Calculated properties

With MACE-MPA-0+D3(BJ) (machine-learned potential), we obtain for CO2-III (Cmce) an average volume per atom of 16.8 Å3/atom. When CO2 (Pa-3) is measured, the volume is 14.82 Å³/atom (150 K, diffraction). Calculations on ClHNiO (Cm) (two-up, one-down spin sequence) with M06-SX yield a total magnetic moment per atom of 0.17 Bohr magnetons per atom. Calculations on Mn4MoNb5 (P4/mmm) with PET-OMat-S (machine-learned potential) yield an elastic tensor component C44 of 56.94 GPa, a Poisson's ratio from the Hill-averaged bulk and shear moduli of 0.333, a longitudinal acoustic velocity (polycrystalline average) of 6.007 km/s, a speed of sound (shear waves, polycrystal) of 3.008 km/s and a Debye temperature from elastic constants of 407.1 K. Calculations on pavonite (AgBi3S5) (biaxially strained by +3% in the (100) plane) with r2SCAN yield a strain energy of 8.244 meV/atom and a direction-averaged in-plane stress σip (positive for tension) of 1.723 GPa. With HSE06, we obtain for Al3As3InSb (P3m1) (biaxially strained by -1% in the (0001) plane) a relative change in the (0001) interplanar spacing of 0.469 %. Calculations on CoPt (P-3m1) (+1% biaxial strain in the (0001) plane, other dimensions held) with PBEsol yield an average nearest-neighbor distance ⟨dNN⟩ of 2.512 Å, a smallest first-neighbour distance of cobalt of 2.406 Å and a longest Co–neighbour distance in the first coordination sphere of 2.686 Å. With r2SCAN, we obtain for BaNiO3 (P6_3mc) (remark: doubtful) a hole effective mass (harmonic mean over directions) of 2.061 m0. With r2SCAN, we obtain for AlMoN2 (P-3m1) an average volume per atom of 9.2 Å3/atom. With r2SCAN+D3(BJ), we obtain for SSe3TaW (C2/m) a Ta-site bond length averaged over the 6 nearest neighbours of 2.550 Å. Calculations on Ag2BaO2 (I4_1/amd) with r2SCAN yield an enthalpy of formation of -1.32 eV per atom. Calculations on Se2Te4Ti3 (P-3m1) (same cell size and shape as Zr3Se2Te4) with HSEsol+SOC yield a computed bandgap of 0.00 eV. With r2SCAN+D3(BJ), we obtain for C10H10CuN2S8 (P-1) a density of electronic states g(E) within roughly 0.4 eV on either side of the Fermi level of 0.153 states/eV per atom. With PBEsol, we obtain for Al6BP7 (R3m) an average volume per atom of 19.2 Å3/atom. Calculations on PbY2 (P4/nmm) (same cell size and shape as Y2Sb) with rMS-RPBEl yield a density of electronic states g(E) within roughly 0.2 eV on either side of the Fermi level of 0.586 states/eV per atom. With PBEsol, we obtain for C2Cr3N4W3 (P3m1) a total magnetic moment per atom of 0.44 Bohr magnetons per atom. Calculations on ZrTi4Se10 (P-3m1) with r2SCAN+D3(BJ) yield a density of electronic states g(E) within roughly 0.4 eV on either side of the Fermi level of 0.288 states/eV per atom, a modulus of rigidity (Hill average) of 25.15 GPa, a modulus of elasticity (Hill average) of 61.15 GPa, an elastic tensor component C11 of 118.0 GPa, an elastic tensor component C12 of 25.30 GPa and an elastic tensor component C13 of 13.19 GPa. Calculations on In4Bi (P-3m1) with r2SCAN yield a density of electronic states g(E) within roughly 0.2 eV on either side of the Fermi level of 0.405 states/eV per atom. With PBEsol, we obtain for Ga2HfMgO6 (R3) (uniaxial strain ∥ [0001]: +3%) an average volume per atom of 10.7 Å3/atom. Calculations on ordered AlAs0.5Sb0.5 (R3m) with PBEsol yield an enthalpy of formation of -0.24 eV per atom. Calculations on Cu2Ga4VZr (P4mm) (uniaxial strain ∥ [100]: +3%) with PBEsol yield an average volume per atom of 15.1 Å3/atom. Calculations on AtBr2I (Cmc2_1) with PET-MAD-S 1.6+D3(BJ) (machine-learned potential) (remark: doubtful: it relaxed to a cell whose proportions differ from the given one's by over 8%) yield a modulus of rigidity (Hill average) of 3.08 GPa, a modulus of elasticity (Hill average) of 7.99 GPa and a Poisson's ratio from the Hill-averaged bulk and shear moduli of 0.296. With LDA, we obtain for PtCo2NiGe4 (Pm) an average volume per atom of 13.5 Å3/atom. Calculations on P4S7Sn (P-3m1) with SCAN+rVV10 yield an enthalpy of formation of 0.01 eV per atom. With PET-OMat-S (machine-learned potential), we obtain for Lu4FeMg3 (P4/mmm) (on the lattice of Lu4FeZn3) a compression modulus of 86 GPa. With AM05, we obtain for NbCo2Ag (Pm-3m) (remark: doubtful: it includes the strain energy of another functional's geometry) an energy relative to the Fm-3m ordering of -6.877 meV/atom. With PET-OMat-S (machine-learned potential), we obtain for Nd2MnReGa2 (P-4m2) an elastic tensor component C44 of 12.15 GPa, a Poisson's ratio from the Hill-averaged bulk and shear moduli of 0.357, a longitudinal acoustic velocity (polycrystalline average) of 3.412 km/s, a speed of sound (shear waves, polycrystal) of 1.607 km/s and a Debye temperature from elastic constants of 192.5 K. Calculations on Pt4Sc5Zn (P4/mmm) with PBEsol yield a density of electronic states g(E) within roughly 0.2 eV on either side of the Fermi level of 0.593 states/eV per atom. With HSEsol, we obtain for a freestanding sheet of BiInSnTe4 (uniaxial Δa/a0 = +3% at fixed transverse dimensions, with a the shortest lattice vector) a computed Eg^dir of 1.446 eV, a strain energy of -2.206 meV/atom and a σ2D (uniaxial, tensile positive) of 0.917 N/m. With PET-MAD-S 1.6 (machine-learned potential), we obtain for S4Sc2Sr (I422) an enthalpy of formation of -2.07 eV per atom. Calculations on V2MoTiN4 (P-6m2) with PBEsol yield a compression modulus of 337 GPa. Calculations on chalcopyrite CuTe2Tl with SevenNet-0 (machine-learned potential) yield a lowest zone-centre optic mode frequency (negative when imaginary) of 37.44 1/cm. Calculations on B2Ni3 (Immm) (uniaxial strain ∥ [001]: +2%) with r2SCAN+rVV10 yield a computed bandgap of 0.00 eV.